PbAu₄SiP₂Sb₂ in Amm2, orthorhombic was studied in DFT (PBEsol), where its lattice constant a equals 10.81 Å, its lattice constant b equals 3.565 Å, its lattice constant c equals 11.86 Å, its density equals 9.652 g/cm³ and its mean distance to the nearest neighbour equals 2.417 Å.

rhombohedral bismuth ferrite was studied in DFT (PBEsol) (remark: not the ground state; doubtful), where its volume equals 11.5 Å³/atom. Measurements on it find a volume of 12.47 Å³/atom (295 K, diffraction).

Within DFT (PBEsol), HFeO₂ in P1̄, triclinic is found to have a longest distance from H to its first shell of neighbours of 1.210 Å.

CuFe₃ in Cmmm, orthorhombic was studied in DFT (PBEsol), where its density equals 8.669 g/cm³, its mean distance to the nearest neighbour equals 2.448 Å, its lattice constant a equals 4.980 Å, its lattice constant b equals 7.262 Å, its lattice constant c equals 2.448 Å and its mean distance from the Fe site to its 12 nearest neighbours equals 2.502 Å.

Within DFT (PBEsol), SnYb₃O in Pm3̄m, cubic is found to have a volume of 20.2 Å³/atom. As measured, it has a volume of 22.63 Å³/atom (diffraction).

tungsten dinitride in Fd3̄m, cubic was studied in DFT (PBE), where its lattice constant a equals 8.575 Å, its density equals 4.463 g/cm³, its mean distance to the nearest neighbour equals 1.857 Å, its shortest distance from W to its first shell of neighbours equals 1.857 Å and its longest distance from W to its first shell of neighbours equals 1.857 Å. When WN2 (hexagonal) is measured, the density is 7700 kg/m³.

AlAgK₂Cl₆ in Fm3̄m, cubic was studied in r2SCAN meta-GGA, where its bulk modulus equals 34 GPa.

Within DFT (PBE), ordered BeCdSe₁.₅Te₀.₅ in Pmm2, orthorhombic is found to have a density of 5.167 g/cm³, a mean distance to the nearest neighbour of 2.410 Å, a lattice constant a of 4.008 Å, a lattice constant b of 8.114 Å, a lattice constant c of 6.001 Å and a mean distance from the Be site to its 4 nearest neighbours of 2.355 Å.